First-principles data

crystal & space group & system & method & remark & result & measured \\
\hline
Ag4Al3 & Immm & - & HISS & - & density of states N(E) averaged over approximately E_F ± 0.2 eV 0.217 states/eV per atom & - \\
Re2WS5Te & No. 8 & - & r²SCAN+D3(BJ) & - & enthalpy of formation -0.51 eV/atom & - \\
CuPdCaP2 & No. 119 & - & WC & - & enthalpy of formation -0.81 eV/atom & - \\
Hf2LaNaO6 & No. 146 & - & DFT-PBEsol & - & arithmetic mean of the Voigt and Reuss shear moduli 72.27 GPa; modulus of elasticity (Hill average) 186.1 GPa; C11 278.6 GPa; C12 118.1 GPa; C13 90.74 GPa & - \\
B3AlP2As2 & No. 160 & - & DFT-PBEsol & - & enthalpy of formation -0.08 eV/atom & - \\
alpha-SnS & Pnma & +2.4% biaxial strain in the (010) plane & vdW-DF-cx & doubtful: it relaxed to a cell whose proportions differ from the given one's by over 8% & strain energy E_s 4.807 meV/atom; average in-plane normal stress (+ tensile, − compressive) 1.298 GPa & - \\
monoclinic CaGe2O5 & - & (001) plane strained biaxially by +1% & DFT-PBEsol & - & ε_s 12.4 & unstrained CaGe2O5 (phase not stated): static permittivity = 10.9 (ceramic, at 10 GHz) \\
Ga5P2As2Sb & No. 160 & - & GFN1-xTB (tight binding) & - & lowest Γ-point phonon frequency excluding acoustic modes (imaginary reported as negative) 27.09 cm-1 & - \\
high-pressure hexagonal Li2CO3 & - & - & DFT-HSE06 & - & lattice parameter a 4.592 Å; c-axis lattice parameter 5.316 Å; ρ 2.528 g/cm^3; nearest-neighbor distance averaged over all atoms 1.569 Å & Li2CO3 (monoclinic, C2/c): density = 2.11 g/cm³ (298 K) \\
Te2O2I7Br & No. 1 & - & rVV10 & - & enthalpy of formation -0.56 eV/atom & - \\
CaCu4Zn2 & I4/mmm & on the lattice of CaAg4Zn2 & N12 & - & calculated band gap E_g 0.00 eV & - \\
AlB2P3 & P3m1 & - & PET-OMat-S (machine-learned potential) & - & volume 14.5 A^3/atom & - \\
AlZn3Ag2 & No. 166 & - & DFT-PBEsol & without LO-TO splitting & highest-frequency Γ mode without LO–TO splitting 384 cm-1 & - \\
SnAlMo6 & No. 200 & - & DFT (LDA) & - & enthalpy of formation -0.12 eV/atom & - \\
ScRh2PtB & P4/mmm & - & PET-OMat-S (machine-learned potential) & - & C44 49.20 GPa; isotropic Poisson ratio (VRH) 0.325; longitudinal acoustic velocity (polycrystalline average) 5.310 km/s; polycrystalline shear wave velocity 2.705 km/s; Debye temperature (elastic) 371.6 K & - \\
HfO2 & Pmn21 & +1.12% shear strain between [100] and [010] & DFT-r2SCAN & - & lowest Γ-point phonon frequency excluding acoustic modes (imaginary reported as negative) 116.8 cm-1; average electronic part of the relative permittivity 4.690; long-wavelength refractive index n_∞ averaged over polarisation directions 2.166 & unstrained HfO2 (phase not stated): electronic permittivity = 4 (refractive index squared), refractive index = 1.95 (infrared) \\
SnInAg & No. 10 & - & PET-MAD-S 1.6 (machine-learned potential) & - & arithmetic mean of the Voigt and Reuss shear moduli 14.44 GPa; modulus of elasticity (Hill average) 39.91 GPa; isotropic Poisson ratio (VRH) 0.382; longitudinal acoustic velocity (polycrystalline average) 3.038 km/s; polycrystalline shear wave velocity 1.327 km/s; Debye temperature (elastic) 156.8 K & - \\
HfSn2Te6 & P-3m1 & +1% biaxial strain in the (0001) plane & HSE06+D3(BJ) & - & volume 29.8 A^3/atom & - \\
SiC & No. 58 & - & PET-OMAD-S (machine-learned potential) & - & bulk elastic modulus 196 GPa & SiC (phase not stated): bulk modulus = 227 GPa \\
Ga4PNSb2 & No. 25 & - & DFT-PBEsol & without LO-TO splitting & highest-frequency Γ mode without LO–TO splitting 491 cm-1 & - \\
Li2SiS3 & No. 36 & under 6 GPa & DFT-r2SCAN & doubtful: two programs disagree under PBEsol & b lattice parameter 6.473 Å & Li2SiS3 (Cmc21): a = 11.664, b = 6.735, c = 5.926 Å (300 K, powder X-ray diffraction, on the paper's own axes) \\
Pt5Rh & No. 65 & (010) plane strained biaxially by -1.5% & DFT-PBEsol & without LO-TO splitting & highest-frequency Γ mode without LO–TO splitting 214 cm-1 & - \\
PbZrCaSrO6 & No. 146 & uniaxially strained by -1.6% along [1-100] & DFT-r2SCAN & - & calculated min. direct gap 3.070 eV & - \\
BaP2B2O7 & No. 166 & - & DD-PBE0 & - & calculated band gap E_g 6.65 eV & - \\